According to r2SCAN meta-GGA, copper zinc zirconium sulfide (Cu2ZnZrS4) (I-42m) has a refractive indices for light polarised (across c) of 2.820 and a refractive indices for light polarised (along c) of 2.920.
At the r2SCAN meta-GGA level, Sr7H12Br2 (P-6) shows a largest Pockels coefficient of 0.20 pm/V, a largest n3r of 1.47 pm/V and a largest n3r over the permittivity along the field of 0.15 pm/V.
At the r2SCAN+rVV10 level, ZnPSeS2 (C2/m) shows a vibrational free energy (50 K) of 42 meV/atom, a vibrational free energy (100 K) of 38 meV/atom, a vibrational free energy (200 K) of 21 meV/atom, a vibrational free energy (298 K) of -6 meV/atom, a vibrational free energy (600 K) of -129 meV/atom and a vibrational free energy (1000 K) of -350 meV/atom.
At the r2SCAN+rVV10 level, NaCl-type RbI shows an isochoric specific heat at 298 K of 0.233 J/(g K).
According to HSE06 + spin-orbit coupling, p-type carriers in weberite (Na2MgAlF7) (remark: The holes are so heavy that they may hop rather than move in bands, which the calculation assumes) has a Seebeck coefficient at 600 K (doping 1e+18 per cm³) of 850 μV/K, a Seebeck coefficient at 600 K (doping 1e+19 per cm³) of 652 μV/K, a Seebeck coefficient at 600 K (doping 1e+20 per cm³) of 454 μV/K and a Seebeck coefficient at 600 K (doping 1e+21 per cm³) of 256 μV/K.
According to r2SCAN meta-GGA, SrAlSiN3 (P21) (at 300 K) has a median free path (heat carriers) of 240 nm, a median speed (heat carriers) of 4.3 km/s and a median lifetime (heat carriers) of 43 ps.
At the r2SCAN meta-GGA level, K3Eu(PO4)2 (P21/m) shows a mean on site force constant (K) of 49 N/m, a mean on site force constant (Eu) of 199 N/m, a mean on site force constant (P) of 984 N/m and a mean on site force constant (O) of 307 N/m.
According to r2SCAN meta-GGA, ZnCoON (P4/nmm) (at 300 K) has a cubic forces at classical thermal displacements percent of harmonic of 20, a four phonon percent of heat carrying phonons scattering of 11 and a tunnelling percent of conductivity of 1.
At the r2SCAN+U level, cerium scandium oxide (CeScO3) (Pnma) shows a formation energy of -3.90 eV/atom.
At the r2SCAN+U+rVV10 level, lepidocrocite (FeO(OH)) (Cmc2_1) (remark: without LO-TO splitting) shows a highest zone-center phonon of 3131 cm-1. In the lab, FeO(OH) (Pnma) shows a highest zone-centre phonon of 3130 cm⁻¹ (powder, infrared).
At the r2SCAN meta-GGA level, B3 BeS shows a band gap at 300 K in r2SCAN of 3.36 eV. In experiments on it, the band gap is 5.5 eV.
According to r2SCAN+rVV10, PdPS (Pbcn) has a vibrational free energy (50 K) of 50 meV/atom, a vibrational free energy (100 K) of 48 meV/atom, a vibrational free energy (200 K) of 35 meV/atom, a vibrational free energy (298 K) of 14 meV/atom, a vibrational free energy (600 K) of -90 meV/atom and a vibrational free energy (1000 K) of -285 meV/atom.